Calculated properties

Formula	Symmetry	Case	Theory	Remark	Result	observed
Cu4Sn7S16	R3m	interstitial H	r2SCAN, against HSE06's band edges	-	E_f(H_i⁺, EF = E_VBM) 0.42 eV	-
(0001)-oriented SbSiTe3 surface	R-3, rhombohedral	-	DD-RSH-CAM, as a correction to r2SCAN+rVV10	-	EA (DD-RSH-CAM) 3.93 eV; IP (DD-RSH-CAM, most stable surface) 4.64 eV	-
Ba16Mo8O48Sc7Ti	Fmm2, orthorhombic	-	r2SCAN+U	-	maximum local moment m_max 1.02 Bohr magnetons; magnetic polarization J 0.10 T; FM stabilisation energy against the most favourable competing order 2 meV per magnetic atom	-
Ba2YBiO6	R-3	-	DFT-r2SCAN	-	calculated energy band gap 2.75 eV	-
CdMg3Te4	P-43m, cubic	-	r2SCANh	-	atomic volume 34.0 Å³/atom	-
Os3PtAl4	P4/mmm	-	DFT-r2SCAN	-	crystal density 13.29 g/cm^3; formation energy with respect to competing phases 42 meV/atom; atomisation energy per atom 6.18 eV/atom; DOS at the Fermi level 0.55 per eV per atom	-
(111)-oriented In2LiRh surface	Fm-3m, cubic	a different cut	DFT-r2SCAN	-	surface energy 0.93 J m⁻²	-
(001)-oriented Ir3La4Ni surface	Pmm2, orthorhombic	-	RPA, on RPBE's structures	-	ΔE_ads of CO at the RPA level -1.80 eV	-
Hf2OZr2	P4/mmm, tetragonal	temperature: 1200	PET-MAD, by classical dynamics at 300 K	-	coefficient of linear thermal expansion (CLTE) at 300 K from MD simulations using a universal machine-learning potential 7.5 ppm/°C	-
MgMnO6Si2	C2/c, monoclinic	-	r2SCAN+U	-	formation energy per atom -2.91 eV/atom	-
Cd2Se3Zn	Imm2, orthorhombic	Co_i	the study of a defect in DD-RSH-CAM (with r2SCAN+rVV10's lattice and size correction)	-	deepest defect level from the nearest band edge (DD-RSH-CAM) 0.06 eV	-
body-centered cubic Ag3O4P	-	-	HSEsol	-	formation energy per atom -1.17 eV/atom	formation enthalpy = -990 kJ/mol (cubic, 298 K)
AgGa2LiS4	I-4, tetragonal	-	the study of doping limits (r2SCAN, against HSE06's band edges)	-	n-type Fermi-level limit below EC 1.10 eV; Fermi-level limit for hole doping, measured upward from the top of the valence band 0.28 eV	-
FeGa2Se4	I-4, tetragonal	-	DFT-r2SCAN	-	crystal density 4.96 g/cm^3; formation energy with respect to competing phases 11 meV/atom; atomisation energy per atom 3.53 eV/atom	-
(10-14)-oriented Bi2GeSe4 surface	R3m, rhombohedral	-	r2SCAN+D4	may be polar	surface energy 0.46 J m⁻²	-
CuCd2GaSe4	I-42m	-	DFT-r2SCAN	-	magnetic moment 0.00 μ_B/atom	-
(010)-oriented Cu2GeHgS3Te surface	Cm, monoclinic	-	DFT-r2SCAN	on (010), nearest to Hg and S	kinetic barrier to dissociative adsorption of H2 gas with the r2SCAN meta-GGA 0.87 eV; energy of the H2 dissociation transition state with the r2SCAN functional 0.87 eV	-
(31-1)-oriented GdO4V2 surface	Fddd, orthorhombic	-	r2SCAN+U+rVV10	-	surface energy 1.70 J m⁻²	-
(100)-oriented MgN4Zr3 surface	I4/mmm, tetragonal	-	DFT-r2SCAN	on (100), C next to Zr, H to N and Zr	CH4 dissociation barrier relative to the adsorbed molecule at the r2SCAN level 1.19 eV; kinetic barrier to dissociative adsorption of CH4 gas with the r2SCAN meta-GGA 1.069 eV; energy of the CH4 dissociation transition state with the r2SCAN functional 1.07 eV	-
CuInO3SSr2	P4/nmm, tetragonal	-	DFT-r2SCAN	-	A({001})/A_total from the Wulff construction 10.2 %	-
Sc31PdAg32	Im-3m	-	DFT-PBEsol	-	calculated energy band gap 0.00 eV	-
Nb5Ir7	Pmm2	(011) surface	DFT-r2SCAN	-	surface energy 2.64 J m⁻²	-
Mg2NF	I41/amd	-	DFT-r2SCAN	-	atomic volume 10.9 Å³/atom	volume = 11.00 Å³/atom (diffraction)
Sn2Th	Cmcm, orthorhombic	-	DFT-r2SCAN	-	atomic volume 28.6 Å³/atom	volume = 27.79 Å³/atom (diffraction)